DFT results

Crystal & Symmetry & Case & expt. & Functional & Result \\
\hline
rock-salt SrTe & Fm-3m & +1.2% biaxial strain in the (111) plane & - & DFT-LDA & volume 35.2 Å³/atom \\
HfNbN & P4/nmm & - & - & r2SCAN meta-GGA & elastic constant C33 407.7 GPa; elastic constant C44 117.4 GPa; Drude plasma energy (mean over directions) 4.565 eV; Drude plasma energy (in the basal plane) 4.707 eV; Drude plasma energy (along c) 4.266 eV; resistivity times mean free path, ρλ (mean over directions) 12.44 10⁻¹⁶ Ω m² \\
rhombohedral Al$_{4}$C$_{3}$ & - & (0001) biaxial strain, ε = -0.5% & - & GGA-PBEsol & transverse speed of sound in a polycrystal 6.206 km/s; elastic Debye temperature 909.4 K \\
4H-Ag & P6$_{3}$/mmc & - & - & SCC-DFTB (tight binding) & density of states within about 0.2 eV of the Fermi level 0.339 states/eV per atom; mean Fermi velocity 11.52 10⁵ m/s \\
rock-salt NaBr & - & - & - & r²SCAN+D3(BJ) & hole mass (harmonic mean over directions) 1.020 m_e \\
NiRuHfSi$_{2}$ & I$\bar{4}$m2 & - & - & GGA-PBEsol & density of states within about 0.2 eV of the Fermi level 0.456 states/eV per atom; shear modulus (Hill average) 94.50 GPa; Young's modulus (Hill average) 245.5 GPa; elastic constant C11 294.7 GPa; elastic constant C12 158.3 GPa; elastic constant C13 145.2 GPa \\
2H-SiC & P6$_{3}$mc & (0001) biaxial strain, ε = +1% & unstrained SiC (P63mc): volume 10.34 Å³/atom (diffraction) & r²SCAN+D4 & volume 10.4 Å³/atom \\
SnAgAuPd$_{2}$ & P3m1 & in the Pd$_{2}$AuInSn lattice & - & GGA-PBE & density of states within about 0.2 eV of the Fermi level 0.403 states/eV per atom \\
wurtzite BP & P6$_{3}$mc & (11$\bar{2}$0) biaxial strain, ε = -3.6% & unstrained BP (F-43m): density 2.9 g/cm³ & GGA-PBEsol & lattice constant a 3.103 Å; lattice constant c 5.085 Å; density 3.200 g/cm³; mean distance to the nearest neighbour 1.900 Å; shortest distance from B to its first shell of neighbours 1.900 Å; longest distance from B to its first shell of neighbours 1.928 Å \\
wurtzite InN & - & (0001) biaxial strain, ε = -1.5% & unstrained InN (P63mc): a = 3.545 Å (300 K); unstrained InN (hexagonal, P63mc): density 6.89 g/cm³ & GGA-PBEsol & lattice constant a 3.478 Å; lattice constant c 5.771 Å; density 7.077 g/cm³; mean distance to the nearest neighbour 2.138 Å; shortest distance from N to its first shell of neighbours 2.138 Å; longest distance from N to its first shell of neighbours 2.152 Å \\
Al$_{3}$Ag & Pm$\bar{3}$m & - & - & PET-OMAD-S (machine-learned potential) & shear modulus (Hill average) 33.16 GPa; Young's modulus (Hill average) 88.70 GPa; elastic constant C11 127.9 GPa; elastic constant C12 72.45 GPa; elastic constant C44 37.38 GPa; Poisson's ratio (Hill average) 0.337 \\
PdHf$_{2}$ & I4/mmm & (001) biaxial strain, ε = +1% & - & GGA-PBEsol & lowest optical phonon at the zone centre (negative if imaginary) 114.7 cm⁻¹; resistivity from phonons at 300 K (in the basal plane) 14.67 μΩ cm; resistivity from phonons at 300 K (along c) 16.56 μΩ cm; electron-phonon coupling constant λ 0.315; electrons' mean free path at 300 K 8.897 nm \\